Compound; Symmetry; Functional; Volume [Å³/atom]; experiment
antiperovskite Ca3SnO; Pm-3m; DFT-PBEsol; 21.8; volume 22.59 Å³/atom (diffraction)
BFe₇Ga₅Si₂; Pmma, #51; DFT-PBE; 11.7; -